Simulation summary

[optB86b-vdW] Lu2Se (P63/mmc): density ρ = 9.39 g cm⁻³, ΔE vs. competing phases = 55 meV per atom, DOS at the Fermi level = 0.79 per eV per atom
[AMSET without the carriers' screening of phonons (r2SCAN's bands fitted to HSE06's, with spin-orbit coupling)] Ge3P4 (P-43m): n-type carrier mobility at 600 K computed with AMSET = 335 cm² V⁻¹ s⁻¹, peak n-type thermoelectric power factor S²σ at 600 K from AMSET = 48.3 μW/(cm K²), Seebeck coefficient calculated with AMSET at 600 K and an electron concentration of 10¹⁹ cm⁻³ = -319 μV K⁻¹, ZT at optimal n-type doping (T = 600 K, assumed κ_L) = 1.44, μ_e (AMSET, 600 K, second-best axis) = 335 cm² V⁻¹ s⁻¹, 1/τ_POP (electrons, pure crystal, 600 K) = 13.9 per ps
[r2SCAN+DMFT at 600 K with no U on the anions, paramagnetic, at long wavelengths] O₄VZr (C2/m, no. 12), double counting: following, bands: r2scan, kelvin: 600, wavelength: 633: n(ω→0) from DMFT = 2.31
[r²SCAN] Ta6Cu8Be15 (Fm-3m): calculated band-gap energy = 0.00 eV
[r²SCAN] Hf3PtN (Pnma): calculated band-gap energy = 0.00 eV
[r²SCAN] AgAu₄In (C2/m, no. 12): net spin moment = 0.00 μB/atom
[r2SCAN+rVV10] GeO₅Sc₂(201̄) surface (C2/c, no. 15): surface energy σ = 1.29 J m-2
[r²SCAN] Co₅Ga₂Mn (P4/mmm, no. 123): formation energy from the elements = -0.19 eV atom⁻¹
[r²SCAN] Al₃CuNd (I4mm, no. 107): formation energy from the elements = -0.52 eV atom⁻¹
[HSE] Ca2NbO4 (Pbam): calculated minimum direct band gap = 2.16 eV, density ρ = 4.38 g cm⁻³, ΔE vs. competing phases = 63 meV per atom
[linear response in r2SCAN] Ag₃Ga (P6̄m2, no. 187): λ = 0.35
[r2SCAN+rVV10] SbSc₅Te₅ (C2/m, no. 12): principal plasma energy ratio ħω_p,mid/ħω_p,max = 0.95, fraction of incident solar radiation absorbed by a flat surface = 64 %, light transmittance τ_v of a layer of thickness 200 nm under daylight illumination = 0.00 %, −ε_1/ε_2 at 555 nm = 0.00, R(555 nm) = 35 %, difference in %R between polarizations (λ = 555 nm) = 3 points
[DD-RSH-CAM with spin-orbit coupling] wurtz-stannite AgCd₂GaS₄: calculated band-gap energy = 2.81 eV [expt.: band gap 2.28 eV (single crystal, 297 K, optical absorption edge)]
[G0W0@r2SCAN] Sr7Au5 (C2/m): hot-electron lifetime at 2 eV (G0W0) = 3.19 fs, inelastic mean free path (IMFP) of 2 eV electrons from G₀W₀ = 0.8 nm, inelastic mean free path (IMFP) of 5 eV electrons from G₀W₀ = 0.2 nm
[r²SCAN] Sc2TeS2 (Fddd): bulk elastic modulus = 57 GPa
[r2SCAN+rVV10, harmonic] Au₄Y₃Zn₂ (Amm2, no. 38): lowest wavenumber of the cell-doubling phonons calculated with r2SCAN (negative if imaginary) = 39 1/cm, ω_max(Γ) (r2SCAN, no LO-TO splitting) = 168 1/cm, frequency of the lowest-lying optic mode at the Brillouin-zone centre (r²SCAN, imaginary taken as negative) = 65 1/cm, mode-averaged phonon frequency ω_avg from the r2SCAN meta-GGA = 109 1/cm, vibrational zero-point energy at the r²SCAN level = 20.2 meV per atom, upper edge divided by lower edge of the lowest-frequency gap in the r2SCAN phonon spectrum (set to 1 without a gap) = 1